First-principles data

r2SCAN+rVV10 run on Ga3AlN4 (R3m), -0.8% uniaxial strain along [11-20] finished: volume per atom = 11.0 Å3/atom
GW (G0W0@HSE06) run on trigonal Al2As2InP (P3m1) finished: calculated E_g = 1.83 eV
PET-OMAD-S (machine-learned potential) run on tetragonal AgCa4 (I4/m) finished: elastic stiffness c44 = 11.61 GPa, Poisson's ratio ν_H in the Hill approximation = 0.271, aggregate compressional wave velocity V_P = 3.867 km/s, polycrystalline transverse sound velocity = 2.168 km/s, θ_D from elastic constants = 222.0 K
WC run on Pd2AgZn (Fm-3m), at 16 GPa finished: calculated E_g = 0.00 eV
r2SCAN run on monoclinic GeH6Rb2Si (Pm) finished: cell length a = 4.955 Å, unit cell dimension b = 5.556 Å, lattice parameter c = 7.163 Å, density = 2.476 g/cc, mean nearest-neighbour (NN) spacing = 1.850 Å, β angle of the conventional unit cell = 109.2 deg
r2SCANh run on orthorhombic Cu2NaPS2Se2 (Fmm2) finished: volume per atom = 20.4 Å3/atom
r2SCAN run on D022 VNi3 (I4/mmm), +0.8% uniaxial strain along [001] finished: volume per atom = 10.9 Å3/atom [experimental value: unstrained VNi3 (I4/mmm): volume 11.31 Å³/atom (diffraction)]
MACE-MPA-0+D3(BJ) (machine-learned potential) run on trigonal Cu2LaO4Sc (P-3m1) finished: incompressibility = 118 GPa